DFT results

Compound & Space group & Functional & max. atomic spin moment m$_{s}$ [Bohr magnetons] & measured \\
\hline
YbMnSb2 & P4/nmm & HSE06 hybrid DFT & 4.111 & YbMnSb2 (orthorhombic Pnma): ordered moment = 3.17 μB (single crystal, for Mn, single-crystal neutron diffraction) \\